DFT results

With OFR2, we obtain for YCoOsGe2 (I-4m2) a formation energy of -0.5 eV/atom. With PBEsol, we obtain for ZrWCSi (R3m) a formation energy of -0.4 eV/atom. With r2SCAN+rVV10, we obtain for HfSnS2Se2 (P-3m1) a formation energy of -1.1 eV/atom. With HSE06, we obtain for Zr6GaN (R-3) (remark: doubtful: it includes the strain energy of another functional's geometry) a formation energy of -0.6 eV/atom. With revTPSS, we obtain for Cr3Fe5 (Cmmm) (remark: doubtful) a formation energy of 0.1 eV/atom. Calculations on HfZr2Co9 (R-3m) with MACE-MPA-0 (machine-learned potential) yield a formation energy of -0.3 eV/atom. With r²SCAN, we obtain for NbMoC2 (P-6) a formation energy of -0.2 eV/atom. With PBEsol, we obtain for Pb2ZnSnTe4 (P2/m) a formation energy of -0.3 eV/atom. With r²SCAN, we obtain for Sc2Ru3Co (R-3m) a formation energy of -0.4 eV/atom. Calculations on Ti2Sn2S7Se (P3m1) with vdW-DF3-opt2 (remark: doubtful: it includes the strain energy of another functional's geometry) yield a formation energy of -0.9 eV/atom. Calculations on HfPd (P4/nmm) with SCAN yield a formation energy of -0.7 eV/atom. When HfPd (Cmcm) is measured, the formation enthalpy is -134.8 kJ/mol (high-temperature mixing calorimetry at 1400 K). With SevenNet-0 (machine-learned potential), we obtain for CoAuInSb (P2/m) a formation energy of 0.0 eV/atom. Calculations on ScAgCr2O8 (I-4m2) with PBEsol yield a formation energy of -1.9 eV/atom. With MACE-MPA-0 (machine-learned potential), we obtain for CsIrS2 (R3m) a formation energy of -0.6 eV/atom. Calculations on HfPd5Al4 (P4/mmm) with rev-vdW-DF2 (remark: doubtful: it includes the strain energy of another functional's geometry) yield a formation energy of -0.8 eV/atom. With HSE06, we obtain for La5P4Sb (R-3m) (remark: doubtful: it includes the strain energy of another functional's geometry) a formation energy of -1.7 eV/atom. With OFR2, we obtain for Ag2SbF8 (C2/m) (remark: doubtful: it includes the strain energy of another functional's geometry) a formation energy of -1.7 eV/atom. With SevenNet-l3i5 (machine-learned potential), we obtain for Fe4PtMn4 (I4/mmm) a formation energy of -0.1 eV/atom. With r2SCAN+D4+SOC, we obtain for C18H12P4 (P-1) (remark: doubtful: it includes the strain energy of another functional's geometry) a formation energy of 0.2 eV/atom. Calculations on CaSrCrSnO6 (F-43m) with r²SCAN yield a formation energy of -2.5 eV/atom. Calculations on VCrRh10 (Imm2) with r²SCAN (remark: doubtful: it includes the strain energy of another functional's geometry) yield a formation energy of -0.1 eV/atom. Calculations on GaSH (P1) with HSE06+D3(BJ) (remark: doubtful: it includes the strain energy of another functional's geometry) yield a formation energy of -0.5 eV/atom. With WC, we obtain for Ba2NiPtO6 (P3m1) (remark: doubtful: it includes the strain energy of another functional's geometry) a formation energy of -1.7 eV/atom. With PET-OMAD-S+D3(BJ) (machine-learned potential), we obtain for Ba3Bi2Sb4 (C2/c) a formation energy of -0.6 eV/atom. With RPA@PBEsol, we obtain for TiFeNiZn (F-43m) (remark: doubtful: it includes the strain energy of another functional's geometry) a formation energy of -0.2 eV/atom. With r²SCAN, we obtain for Be4ZnTe5 (I-4m2) a formation energy of -0.5 eV/atom. With PBEsol, we obtain for Ce2CoRuSi2 (P-4m2) a formation energy of -0.7 eV/atom. With MACE-MPA-0 (machine-learned potential), we obtain for CdBe3Se2Te2 (R3m) a formation energy of -0.5 eV/atom. With PBEsol, we obtain for cubic perovskite CsCdF3 a formation energy of -2.5 eV/atom. With HSE06, we obtain for CoCu5 (P2/m) (remark: doubtful: it includes the strain energy of another functional's geometry) a formation energy of 0.1 eV/atom. With OFR2, we obtain for TaTi3Se6Te2 (P-6m2) (remark: doubtful: it includes the strain energy of another functional's geometry) a formation energy of -0.9 eV/atom. With PBEsol, we obtain for CoRhCl6 (R-3) a formation energy of -0.6 eV/atom.